Formula & Symmetry & Case & Functional & Remark & Result & experiment \\
\hline
SbSeBr & P-3m1 & - & r2SCAN+D4 & - & bulk modulus K 22 GPa & - \\
CaY4Sb4Te & I4/m, #87 & hydrogen interstitial & r2SCAN & - & net cell magnetic moment change ΔM for one added H atom 0.00 Bohr magnetons & - \\
SrRh2Bi2(101) surface & P4/nmm, #129 & - & r2SCAN+rVV10 & - & specific surface energy 0.93 J m⁻² & - \\
Ca2Mo3O8(010) surface & P-1, #2 & - & r2SCAN+U+rVV10 & - & ionization energy 4.81 eV & - \\
tetragonal chalcocite (Cu2S) & - & temperature: 300 & r2SCAN & - & lattice thermal conductivity along the most conductive direction at room temperature (BTE, r2SCAN) 1.19 W m⁻¹ K⁻¹; r2SCAN-BTE orientationally averaged lattice thermal conductivity at room temperature in the isotopically pure limit 1.09 W m⁻¹ K⁻¹; relative weight of four-phonon processes in the scattering of heat-conducting phonons at room temperature (r2SCAN Boltzmann transport) 17.3 %; phonon mean-free-path at a normalised accumulated thermal conductivity of 0.5 at room temperature (Peierls–Boltzmann equation, r²SCAN) 11.7 nm; a-axis lattice thermal conductivity at room temperature (r2SCAN, phonon BTE) 1.19 W m⁻¹ K⁻¹; b-axis lattice thermal conductivity at room temperature from the Boltzmann transport equation with r2SCAN 1.19 W m⁻¹ K⁻¹ & Cu2S (phase not stated): thermal conductivity 0.418 W/(m K) (293.2 K) \\
HfZr2Fe5Co & P-3m1, #164 & - & r2SCAN & - & average vacancy-set energy 2.51 eV & - \\
tetragonal Nb5Ge3 & - & - & r2SCAN & - & formation energy -0.56 eV atom⁻¹ & - \\
Hg(NO3)2(010) surface & Ccce, #68 & another cut & r2SCAN+D4 & perhaps lowered by a distortion & specific surface energy 0.31 J m⁻² & - \\
La3TiSb5 & P63/mcm, #193 & elements: metals & r2SCAN+rVV10 & - & formation energy E_f of the most favorable swap defect between two different elements 3.37 eV & - \\
wurtzite AlP & - & - & r2SCAN+rVV10 & - & area-averaged γ of the equilibrium crystal shape (ECS) 1.16 J m⁻²; relative area of the most exposed facet family in the Wulff construction 39 %; flatness of the equilibrium crystal habit 1 & - \\
BaCu6Al5 & I-42d, #122 & - & r2SCAN & - & mean atomic volume 15.5 A^3/atom & - \\
AlO(OH) & Pnma, #62 & - & r2SCAN & - & formation energy -2.46 eV atom⁻¹ & AlO(OH) (boehmite, Cmcm): formation enthalpy -990.4 kJ/mol (298.15 K) \\
Zr3Sb & P42/n, #86 & - & r2SCAN & - & bulk modulus K 112 GPa & - \\
Mn2VAl & Fm-3m, #225 & - & r2SCAN & - & site magnetic moment (max.) 3.29 Bohr magnetons; Js 0.88 T; abs(P(EF)) 12 % & ordered moment 1.5 μB (for Mn, give or take 0.3, by neutron diffraction), saturation moment per atom 0.455 μB (L2_1) \\
monoclinic Ag3VO4 & - & - & r2SCAN+rVV10 & - & net spin moment 0.00 μ_B/atom & - \\
Ga24B8N31F & P1, #1 & - & HSE06 & - & computed energy band gap 2.16 eV & - \\